First-principles data

crystal	space group	case	functional	remark	result	lab value
BaSrMgSb2	Cmc21	-	PBEsol	without LO-TO splitting	top zone-centre optical mode 245 1/cm	-
In5Sn	Cmmm	-	r2SCAN+SOC	-	electronic DOS in a window of about ±0.2 eV centered on the Fermi energy 0.448 states/eV per atom	-
ordered AlP0.5Sb0.5	Pmc2_1, #26	[001] axis strained uniaxially by +1.2%	r2SCAN	-	min. optical phonon freq. at Γ (imag. as negative) 59.41 1/cm	-
indium monosulfide	R3m, #160	(0001)-plane biaxial strain: -2.4%	BEEF-vdW	-	V/N 28.2 Å³/atom	unstrained InS (Pnnm): volume 23.29 Å³/atom (diffraction)
VTiCN	P4mm, #99	-	PBEsol	-	min. optical phonon freq. at Γ (imag. as negative) 183.9 1/cm	-
CoW2	I4/mcm, #140	-	PBEsol	-	computed band-gap energy 0.00 eV	-
TaBa2NO3	Cmcm, #63	-	SevenNet-0 (machine-learned potential)	-	min. optical phonon freq. at Γ (imag. as negative) 38.32 1/cm	-
LaAuZn2	R3m	-	PBEsol	-	V/N 21.0 Å³/atom	-
rhombohedral bismuth telluride	-	-	optB88-vdW	-	formation energy -0.25 eV per atom	formation enthalpy -77.4 kJ/mol, or -0.16 eV/atom (298 K)
Ca2Sr2BaO5	C2/m, #12	-	HSE06	-	computed band-gap energy 4.49 eV	-
CuLaBaSe3	Cmcm, #63	-	PBEsol	-	hole conductivity effective mass (directional harmonic mean) 0.510 m0	-
CuRu2NbHf2	P4mm, #99	-	PBEsol	without LO-TO splitting	top zone-centre optical mode 233 1/cm	-
BaSrZnAs2	Cmc21	-	PBEsol	-	bulk elastic modulus 44 GPa	-
Hf2PS2	R-3m, #166	-	optB88-vdW	without LO-TO splitting	top zone-centre optical mode 382 1/cm	-
In2B3P3As2	R3m, #160	-	PBEsol	without LO-TO splitting	top zone-centre optical mode 800 1/cm	-
Ga2CuTi	P4/mmm, #123	-	BLYP	-	electronic DOS in a window of about ±0.2 eV centered on the Fermi energy 0.457 states/eV per atom; mean Fermi speed 4.591 10⁵ m/s	-
MgSiAsP	I212121	-	LDA	-	computed minimum vertical band gap 1.301 eV	-
Pt8Zr	I4/mmm, #139	-	GFN1-xTB (tight binding)	without LO-TO splitting	top zone-centre optical mode 146 1/cm	-
ordered Cd0.25Zn0.75O	P-4m2, #115	-	r2SCAN	-	lattice constant a 3.289 Å; cell length c 9.454 Å; theoretical density 6.047 g cm⁻³; average nearest-neighbor distance 2.003 Å	-
MnFe2Si	Fm-3m	+1.6% biaxial strain in the (110) plane	MVS	-	electronic DOS in a window of about ±0.2 eV centered on the Fermi energy 0.938 states/eV per atom; mean Fermi speed 3.186 10⁵ m/s; spin polarization ratio near the Fermi energy -46.65 %; largest single-site spin moment (m_max) 2.768 μ_B	-
K3BAs2	C2/c	-	r2SCAN	-	mean high-frequency relative permittivity 4.301; directionally averaged long-wavelength refractive index 2.074	-
InRh2Zn	Fm-3m, #225	-	MACE-MPA-0 (machine-learned potential)	-	V/N 15.5 Å³/atom	-
NiRhSi4	R-3m, #166	-	LDA	-	formation energy -0.52 eV per atom	-
SrNi2Ge2	I4/mmm	-	HSE06	-	computed band-gap energy 0.00 eV	band gap 0 eV (ThCr2Si2 type, a metal, no gap)
B1 barium oxide	-	(001)-plane biaxial strain: -1.2%	optB88-vdW	-	V/N 21.7 Å³/atom	-
CaCuGa6	P4/mmm	-	optB86b-vdW	doubtful: it includes the strain energy of another functional's geometry	formation energy -0.28 eV per atom	-
ZrCuAg2	I4/mmm	-	HSE06	-	computed band-gap energy 0.00 eV	-
In4GaP4As	Imm2	on the lattice of In4GaP4Sb	GFN1-xTB (tight binding)	without LO-TO splitting	top zone-centre optical mode 336 1/cm	-
Al2Ga2PAs3	Pmm2, #25	-	PBEsol	-	min. optical phonon freq. at Γ (imag. as negative) 73.69 1/cm; average lattice thermal conductivity at room temperature 26.80 W/(m·K); average κ_L at room temperature (isotopically pure) 27.18 W/(m·K)	-
AlPTeSe3	P1, #1	-	LDA	doubtful: it includes the strain energy of another functional's geometry	formation energy -0.23 eV per atom	-
Al2InSc2N5	C2/m, #12	-	PBEsol	-	electron band mass 0.55 m0	-
AlHfC2	P4/mmm, #123	[001] axis strained uniaxially by -1.2%	PET-MAD-S 1.6 (machine-learned potential)	-	min. optical phonon freq. at Γ (imag. as negative) 232.3 1/cm	-